Calculated properties

compound  space group  system  functional  remark  result  experiment
Cs₂Cu₂Cl₂IBr  Amm2, orthorhombic  +1.5% uniaxial strain along [001]  PBEsol  -  calculated lowest direct bandgap 1.725 eV  -
C₃ClN  P2₁/m, monoclinic  -  LDA  -  calculated lowest direct bandgap 3.858 eV  -
Hf₃Se₃S₂Te  P1, triclinic  -  MVS  -  calculated lowest direct bandgap 1.651 eV  -
LiCa₂NTe  P4/mmm, tetragonal  -  HSE06  -  calculated lowest direct bandgap 1.339 eV  -
SnO  Pmn2₁, orthorhombic  +2.4% shear strain between [100] and [001]  HSE06  -  calculated lowest direct bandgap 2.772 eV  unstrained SnO (P4/nmm): smallest direct gap 2.27 eV
LiRbKAs  F4̄3m, cubic  -  HSE12s  -  calculated lowest direct bandgap 0.652 eV  -
In₂GaAl₂Sb₅  I4̄m2, tetragonal  -  GW (G0W0@HSE06)  -  calculated lowest direct bandgap 1.233 eV  -
CsIrS₂  R3m, rhombohedral  -  PBEsol  -  calculated lowest direct bandgap 1.398 eV  -
BiAsSe₃  R3m, rhombohedral  at 2 GPa  HSE06+D3(BJ)  -  calculated lowest direct bandgap 0.425 eV  -
M-YTaO₄  -  +3% uniaxial strain along [100]  PBE0  -  calculated lowest direct bandgap 6.758 eV; energy difference ΔE with respect to the unstrained lattice 6.282 meV per atom; applied uniaxial stress (σ > 0 for tension) 4.934 GPa  unstrained YTaO4 (C2/c): band gap 5.0 eV (transmittance)
MgCd₂ZnO₄  R3m, rhombohedral  +5.4% shear strain between [0001] and [11-20]  sX-LDA  -  calculated lowest direct bandgap 1.357 eV  -
zinc-blende GaN  -  +1.5% shear strain between [110] and [001]  PBEsol+D3(BJ)  -  calculated lowest direct bandgap 1.754 eV  unstrained GaN (zincblende, F-43m): band gap 3.3 eV (0 K, direct)
NaLa₂RbTe₄  P2/m, monoclinic  -  GW (G0W0@PBE)  -  calculated lowest direct bandgap 2.306 eV  -
calcite CaCO₃  -  +1.5% biaxial strain in the (10-10) plane  MGGAC  -  calculated lowest direct bandgap 6.298 eV  -
LaWN₃  P2₁/m, monoclinic  -  rev-vdW-DF2  -  calculated lowest direct bandgap 1.743 eV  LaWN3 (R3c): smallest direct gap 2.2 eV (powder)
Cs3Rb5Se4  Pm  on the lattice of Cs3Rb5Te4  LDA  -  calculated lowest direct bandgap 1.203 eV  -
CaLa₂SiO₆  R3̄, rhombohedral  -  HSE06  -  calculated lowest direct bandgap 6.354 eV  -
Pt₄S₅Se₃  Pm, monoclinic  -  vdW-DF-C09  -  calculated lowest direct bandgap 0.358 eV  -
CoSb₃  Im3̄, cubic  -  HSE06  -  calculated lowest direct bandgap 0.786 eV  band gap 0.2 eV (skutterudite, approximate)
wurtzite SiC  -  +2.4% uniaxial strain along [1-100], other dimensions held  WC  -  calculated lowest direct bandgap 3.688 eV  unstrained SiC (cubic, F-43m): smallest direct gap 6.0 eV (300 K)
CsRbCl₂  P4/mmm, tetragonal  -  DD-r²SCANH  -  calculated lowest direct bandgap 8.358 eV  -
BaNiO₃  P6₃mc, hexagonal  +1% biaxial strain in the (0001) plane  r2SCAN  doubtful  calculated lowest direct bandgap 1.754 eV  -
MgCN₂  R3̄m, rhombohedral  -  DSH  -  calculated lowest direct bandgap 7.192 eV  -
In2Ga2Se3Te  R3m  -  HSE06+D3(BJ)  -  calculated lowest direct bandgap 1.146 eV; directional harmonic mean hole mass ⟨1/m_h*⟩⁻¹ 0.247 m0  -
MgCd2Se3  Cc  -  HSE06  -  calculated lowest direct bandgap 2.193 eV  -
Ga₃Al₂P₃Sb₂  Imm2, orthorhombic  -2% biaxial strain in the (001) plane  HSE06  -  calculated lowest direct bandgap 0.972 eV  -
AgInTe₂  P4̄m2, tetragonal  -  HSE06  -  calculated lowest direct bandgap 0.663 eV  AgInTe2 (I-42d): smallest direct gap 1.12 eV (300 K, absorption)
Mg₃BN₃  P6₃/mmc, hexagonal  -  SOGGA  -  calculated lowest direct bandgap 1.234 eV  -
NaBiSeTe  R3m, rhombohedral  -  HSE06  -  calculated lowest direct bandgap 2.022 eV  -
Na₂Ga₂OSe₃  C2, monoclinic  +1% uniaxial strain along [010]  HSE06  -  calculated lowest direct bandgap 3.001 eV  -
pyrite-type TiO₂  -  -  HSE06  -  calculated lowest direct bandgap 3.318 eV  TiO2 (anatase, I41/amd): smallest direct gap 3.5 eV
Ga₄CO₄  I4̄, tetragonal  -  HISS  -  calculated lowest direct bandgap 4.367 eV; G_VRH 62.12 GPa; VRH-averaged elastic modulus E 160.3 GPa; c11 175.2 GPa; c12 95.65 GPa; c13 105.8 GPa  -